Simulation summary

Task: estimate the r2SCAN+SOC result for monoclinic NbW4 (space group C2/m, no. 12).
Answer: volume per atom 16.2 Å^3/atom

When AgGaP2Se6 (P-31c) is measured, the volume is 23.44 Å³/atom (diffraction).
Task: estimate the rev-vdW-DF2 result for trigonal AgGaP2Se6 (space group P-31c, no. 163).
Answer: volume per atom 23.6 Å^3/atom

Task: estimate the PET-MAD-S 1.6 (machine-learned potential) result for Mg2Cd2S2TeSe (space group P4/mmm).
Answer: volume per atom 22.1 Å^3/atom

Task: estimate the MACE-MPA-0 (machine-learned potential) result for hexagonal HfMoSi (space group P-62m, no. 189).
Answer: volume per atom 16.4 Å^3/atom

Q: What does r2SCAN+SOC give for monoclinic Ba3Cu2Si4 (space group C2/m, no. 12)?
A: The volume per atom is 25.3 Å^3/atom.

Task: estimate the DFT (PBEsol) result for monoclinic Y3LuAs2SbBi (space group Pm, no. 6).
Answer: volume per atom 26.1 Å^3/atom

Task: estimate the TM result for orthorhombic GaAl2In3P3Sb3 (space group Pmm2, no. 25).
Answer: volume per atom 26.6 Å^3/atom

Task: estimate the DFT (PBEsol) result for orthorhombic La5NiTe2 (space group Pbam, no. 55).
Answer: volume per atom 29.1 Å^3/atom

Q: What does r2SCAN+SOC give for cubic MgRhPdZn (space group F-43m, no. 216)?
A: The volume per atom is 14.2 Å^3/atom.

Q: What does r2SCAN meta-GGA give for tetragonal BaSr3Bi2S (space group I4mm, no. 107)?
A: The volume per atom is 39.2 Å^3/atom.

Q: What does HSE06 hybrid DFT give for orthorhombic Zn3HgS3Te (space group Amm2, no. 38)?
A: The volume per atom is 23.5 Å^3/atom.

Task: estimate the PBEsol+D3(BJ) result for tetragonal CsRbCa2As2 (space group P4mm, no. 99).
Answer: volume per atom 32.9 Å^3/atom

Q: What does r2SCAN meta-GGA give for Li3LaAs2 (space group P-3m1)?
A: The volume per atom is 19.3 Å^3/atom.

Measurements on Ag3O (P-31m) find a volume of 15.16 Å³/atom (diffraction).
Task: estimate the HSE06 hybrid DFT result for trigonal Ag3O (space group P-31m, no. 162).
Answer: volume per atom 15.5 Å^3/atom

Task: estimate the PET-OMat-S (machine-learned potential) result for DyTi2In4 (space group I4/mmm).
Answer: volume per atom 22.0 Å^3/atom

Q: What does DFT (PBEsol) give for tetragonal MnFe4Pd2Ni (space group P4/mmm, no. 123)?
A: The volume per atom is 12.4 Å^3/atom.